First-principles data

Q: What does DFT-PBEsol give for the (10-10) surface of MoB2 in P63/mmc (10.1 Å film)?
A: The density of states within about 0.2 eV of the Fermi level is 0.304 states/eV per atom.

Task: estimate the DFT-PBE result for the ScNbSi2 (100) surface in Pmn21 (5.5 Å thin film).
Answer: work function 3.8 eV

Q: What does HSEsol give for a V_P⁰ center in NaZnP in P4/nmm (24 atoms/cell) (remark: doubtful)?
A: The net spin moment of the cell is 0.000 μB and the largest spin moment on one atom is 0.000 μB.

Q: What does DFT (LDA) give for the (110) surface of Sr2SeS in P4/mmm (15.5 Å film)?
A: The ionization energy is 4.4 eV.

Task: estimate the hybrid DFT (HSE06) result for O1-NiO2 in P-3m1.
Answer: calculated smallest direct gap 2.420 eV

Q: What does vdW-DF2 give for a V_Ni⁰ center (site 2 of 2) in MgNiO2 in C2/m (supercell size: 24 atoms, reference: pure elements) (remark: doubtful: it includes the strain energy of another functional's geometry)?
A: The defect formation energy is 0.6 eV.

Q: What does DFT (r2SCAN) give for the Cd2ZnSSe2 (100) surface in I-4m2 (4.2 Å thin film)?
A: The surface energy is 0.3 J/m2.

Q: What does DFT-PBE give for the (001) surface of Cu3Zn2 in Immm (20.0 Å film)?
A: The density of states within about 0.2 eV of the Fermi level is 0.284 states/eV per atom.

Q: What does DFT-PBE give for a (001) slab of nickel monosilicide (NiSi) in Pmmn (14.0 Å thin film)?
A: The density of states within about 0.2 eV of the Fermi level is 0.388 states/eV per atom.

Task: estimate the PBE0@PBE result for the M-yttrium tantalate (010) surface (16.6 Å thin film).
Answer: calculated smallest direct gap 6.234 eV
In experiments on bulk YTaO4 (C2/c), the optical gap is 5.0 eV (single crystal, absorption edge from Tauc plots of polarized transmittance).

Task: estimate the DFT-PBEsol result for the PtSeTe (10-10) surface in P-3m1 (17.0 Å thin film).
Answer: work function 5.2 eV

Q: What does DFT-PBEsol give for a V_N⁰ center (next to 2 Hf and 4 Zr) in HfZr2N3 in P21/m (24 atoms/cell)?
A: The mean outward shift of the defect site's first shell of neighbours is 0.051 Å and the largest shift of a host atom is 0.073 Å.

Task: estimate the DFT-PBEsol result for the (111) surface of Pd in Fm-3m (4.5 Å film).
Answer: work function 5.4 eV
Experimentally, the (111) surface of Pd (Fm-3m) has a work function of 5.55 eV ((111) face).

Q: What does RPBE give for the (0001) surface of ScInO3 in R-3 (14.2 Å film)?
A: The electron affinity is 2.7 eV.

Q: What does Stillinger-Weber (force field) give for Cd3ZnTe3S in R3m?
A: The transverse speed of sound in a polycrystal is 2.012 km/s and the elastic Debye temperature is 215.3 K.

Task: estimate the RPBE result for a V_Zr⁰ center in Zr3Si3N8 in R3 (28 atoms/cell).
Answer: net spin moment of the cell 2.001 μB and largest spin moment on one atom 0.214 μB

Q: What does HSE06@PBE give for a (110) slab of orthorhombic tridymite (silica) in C2221 (13.1 Å thin film)?
A: The ionization energy is 7.8 eV.
Experimentally, SiO2 (amorphous) has an ionisation energy of 9.4 eV.

Task: estimate the DFT-PBE result for KFe2As2 in I4/mmm.
Answer: density of states within about 0.4 eV of the Fermi level 0.756 states/eV per atom, spin polarisation near the Fermi level -57.78 % and largest spin moment on one atom 0.900 μB

Q: What does r2SCAN+D3(BJ) give for NbW3Se8 in Pmm2?
A: The lattice constant a is 3.339 Å, the lattice constant b is 12.94 Å and the lattice constant c is 5.786 Å.

Q: What does DFT-PBEsol give for γ-CuI in F-43m?
A: The calculated band gap is 1.2 eV.
Experimentally, CuI (F-43m) has a band gap of 2.95 eV (298 K).

Task: estimate the DFT-PBE result for a (110) slab of niobium phosphide (NbP) in I41md (7.1 Å thin film).
Answer: work function 4.0 eV

Q: What does rVV10 give for a freestanding sheet of Bi2In2As3Br3 (remark: doubtful)?
A: The electron affinity is 5.2 eV.

Q: What does DFT (LDA) give for Hg substituting for Ga in In2GaAs2Sb in P3m1 (1 in 4)?
A: The density of states within about 0.4 eV of the Fermi level is 0.140 states/eV per atom.

Q: What does DFT (LDA) give for a neutral B interstitial in TiVO4 in Cmmm (24-atom cell, from the pure elements)?
A: The defect formation energy is -1.7 eV.